| formula | space group | system | theory | result | expt. |
|---|---|---|---|---|---|
| orthorhombic Ba2O6TiZr | Pmm2 | point defect O_i^{0}, supercell of 40 atoms | HSE06 | calculated largest energy gap near the Fermi level 3.941 eV; calculated gap between the highest occupied and lowest unoccupied levels 3.941 eV | undoped Ba2O6TiZr (alloy, Pm-3m): band gap = 3.3 eV (diffuse reflectance) |
| triclinic CdNbO7VZn | P1 | point defect Bi_Cd, substitution level 1/4 | B3LYP | calculated largest energy gap near the Fermi level 2.569 eV; calculated gap between the highest occupied and lowest unoccupied levels 1.121 eV; total spin magnetic moment of the cell 1 μB; maximum spin magnetic moment on a single atom 0.635 μB | - |